- Ti5SiN8 (R-3m): DFT-PBE hole mass (harmonic mean over directions) 0.529 m_e
- chromium monosulfide (P6_3/mmc, #194): DFT-PBEsol lattice constant a 3.294 Å, lattice constant c 5.660 Å, density 5.247 g/cm³, mean distance to the nearest neighbour 2.371 Å; vs experimental value: a = 3.46, c = 5.76 Å (NiAs type, composition may deviate from nominal), density = 4.85 g/cm³ (hexagonal)
- Ni2Al3 (P-3m1, #164), on the lattice of Pt2Al3: DFT (r2SCAN) density of states within about 0.2 eV of the Fermi level 0.266 states/eV per atom
- ZnCdBi4Se8 (C2, #5): PET-MAD-S 1.6 (machine-learned potential) (remark: without LO-TO splitting) highest zone-center phonon 214 cm⁻¹
- ordered SnS1.5Se0.5 (Imm2, #44), -1.2% uniaxial strain along [100]: DFT-PBEsol volume 23.7 Å³ per atom
- TiO2-II (Pbcn): DFT-PBEsol density 4.338 g/cm³, mean distance to the nearest neighbour 1.874 Å, lattice constant a 4.546 Å, lattice constant b 5.501 Å, lattice constant c 4.891 Å, mean distance from the Ti site to its 7 nearest neighbours 2.132 Å; vs experimental value: density = 4350 kg/m³ (α-PbO2 type, orthorhombic, theoretical (X-ray) density), a = 4.531, b = 5.501, c = 4.906 Å (powder, on the paper's own axes)
- ordered Zr0.5Ti0.5S2 (P-3m1, #164): SevenNet-l3i5+D3(BJ) (machine-learned potential) shear modulus (Hill average) 29.43 GPa, Young's modulus (Hill average) 71.43 GPa, elastic constant C11 130.4 GPa, elastic constant C12 30.06 GPa, elastic constant C13 11.68 GPa, elastic constant C33 50.78 GPa
- TiWO5 (Pmm2, #25): WC volume 13.1 Å³ per atom
- Sn3SSe5 (P3m1, #156), on the lattice of Pt3SSe5: DFT (LDA) density of states within about 0.2 eV of the Fermi level 0.277 states/eV per atom
- D023 ZrAl3 (I4/mmm), at 15 GPa: DFT (r2SCAN) lattice constant a 3.860 Å, lattice constant c 16.55 Å, density 4.636 g/cm³, mean distance to the nearest neighbour 2.730 Å, shortest distance from Zr to its first shell of neighbours 2.731 Å, longest distance from Zr to its first shell of neighbours 2.902 Å; vs experimental value: ZrAl3 (D0_23, I4/mmm) at ambient pressure: a = 4.01, c = 17.3 Å; ZrAl3 (tetragonal, I4/mmm) at ambient pressure: density = 4.1 g/cm³
- MoTe4Br (P-1, #2): LDA (VWN) calculated band gap 0.76 eV
- MgGa2S2Se2 (C2, #5), +0.75% biaxial strain in the (001) plane: DFT-PBEsol lattice constant a 7.891 Å, lattice constant b 10.48 Å, lattice constant c 5.524 Å, density 3.894 g/cm³, mean distance to the nearest neighbour 2.353 Å, shortest distance from Ga to its first shell of neighbours 2.297 Å
- ReGe2 (C2/m): DFT-PBEsol bulk modulus 174 GPa
- VSbCl (P3m1): PBE+D3(BJ) (remark: not the ground state) volume 20.5 Å³ per atom
- magnesium tin nitride (P3m1, #156): DFT-PBE volume 14.4 Å³ per atom
- wurtzite Si0.5Ge0.5 (P6_3mc, #186), -1.2% uniaxial strain along [11-20]: GFN1-xTB (tight binding) volume 23.0 Å³ per atom